With r2SCAN, we obtain for orthorhombic thorium sesquisulfide (Th2S3) (Pnma) a formation energy of -2.2 eV per atom. In experiments on it, the formation enthalpy is -1083.7 kJ/mol (298 K).

With r2SCAN+rVV10, we obtain for tetragonal Pt-Cu compound PtCu2 (I4_1/amd) a formation energy of -0.2 eV per atom.

Calculations on α-lithium aluminate with r2SCAN+rVV10 yield a formation energy of -3.0 eV per atom. Experiment gives LiAlO2 (P41212) a formation enthalpy of -1190 kJ/mol (298 K, Kubaschewski's thermochemical tables).

With r2SCAN, we obtain for orthorhombic nickel iridium silicide Ni3IrSi2 (Pmc2_1) a formation energy of -0.6 eV per atom.

Calculations on orthorhombic Sr-Mg-Ag compound Sr2Mg5Ag5 (Pmmm) with r2SCAN+rVV10 yield a formation energy of -0.2 eV per atom.

Calculations on triclinic Sr12MgCo5Si12O42 (P1) with r2SCAN+U yield a formation energy of -3.1 eV per atom.

Calculations on monoclinic yttrium zirconium nitride YZr4N6 (C2/m) with r2SCAN+rVV10 yield a formation energy of -1.9 eV per atom.

With r2SCAN, we obtain for molybdenum (Mo) a formation energy of 0.0 eV per atom.

With r2SCAN, we obtain for orthorhombic sodium yttrium iridium oxide NaYIrO4 (Pnma) a formation energy of -2.1 eV per atom.

Calculations on orthorhombic calcium gallium nitride Ca7Ga3N2 (Cmmm) with r2SCAN yield a formation energy of -0.7 eV per atom.

With r2SCAN, we obtain for Bi15Sc16RuO48 (R3) a formation energy of -2.5 eV per atom.

Calculations on trigonal nickel iridium chloride NiIrCl6 (P-31c) with r2SCAN+rVV10 yield a formation energy of -0.9 eV per atom.

Calculations on AgIn2SbTe2 (I-4m2) with r2SCAN+rVV10 yield a formation energy of -0.3 eV per atom.

Calculations on tetragonal Cu4Hg8AuGa3S16 (I-4) with r2SCAN yield a formation energy of -0.4 eV per atom.

Calculations on orthorhombic Pt-Cu-Al compound Pt3CuAl (Cmcm) with r2SCAN yield a formation energy of -0.6 eV per atom.

Calculations on Zr16BeBC8O6 (P2/m) (no spin) with r2SCAN yield a formation energy of -1.6 eV per atom.